hybrid DFT (HSE06) run on orthorhombic Na3H2F (No. 71) finished: computed energy gap = 4.85 eV
hybrid DFT (HSE06) run on hexagonal CdTi3 (No. 194) finished: computed energy gap = 0.00 eV
HSE12 run on cubic AgTa3 (No. 223) finished: computed energy gap = 0.00 eV
r2SCAN+D3(BJ) run on orthorhombic ordered In0.25Ga0.75Sb0.25As0.75 (No. 38), at 0.5 GPa finished: computed energy gap = 0.42 eV
r2SCAN0+SOC run on Cd4S2SeTe (R3m), +1.5% uniaxial strain along [1-100] finished: computed energy gap = 1.36 eV
GW (G0W0 from PBE) run on LiZnAs (F-43m), on the lattice of LiZnP finished: computed energy gap = 1.31 eV; vs measured: unstrained LiZnAs (F-43m): band gap 1.51 eV (300 K, optical absorption edge)
hybrid DFT (HSE06) run on tetragonal ordered Ge0.25Si0.75 (No. 115), under +3% shear between [100] and [001] finished: computed energy gap = 0.78 eV
vdW-DF3-opt1 run on YAg2Si2 (I4/mmm) finished: computed energy gap = 0.00 eV
GW (G0W0 from HSE06) run on monoclinic ordered In0.6Ga0.4P0.4Sb0.6 (No. 5), under biaxial strain of +1.6% in the (010) plane, other dimensions fixed finished: computed energy gap = 0.74 eV
DD-r2SCANH run on orthorhombic Mg2CaSe3 (No. 71) finished: computed energy gap = 3.85 eV
DD-PBE0+SOC run on trigonal PbAlO3 (No. 162), with the lattice vectors of AlGeO3 finished: computed energy gap = 2.84 eV
hybrid DFT (HSE06) run on Li4RaSb2 (R-3m), -1% biaxial strain in the (0001) plane finished: computed energy gap = 0.95 eV